Computed values

Formula & Symmetry & System & observed & Method & Remark & Result \\
\hline
NiPd & P4/nmm & 2 + 2 superlattice & - & DFT-PBE & - & net moment 0.48 μB/atom \\
tetragonal SrS$_2$ & #139 & - & SrS2 (C2/c): band gap 2.47 eV (nanostructure, diffuse reflectance) & DFT-PBEsol & - & calculated band gap 1.42 eV \\
ScSbSe2Te & - & sheet, two layers, turned 180°, Te over Se & - & DFT-HSE06 & doubtful: the gap is so narrow that the bands may be crossed or inverted & calculated smallest direct gap 0.064 eV \\
ordered In$_{0.5}$Ga$_{0.5}$S$_{0.5}$Se$_{0.5}$ & - & nanosheet, two monolayers in the same orientation, selenium above indium & - & RPBE+D3 & doubtful & electron affinity 4.98 eV \\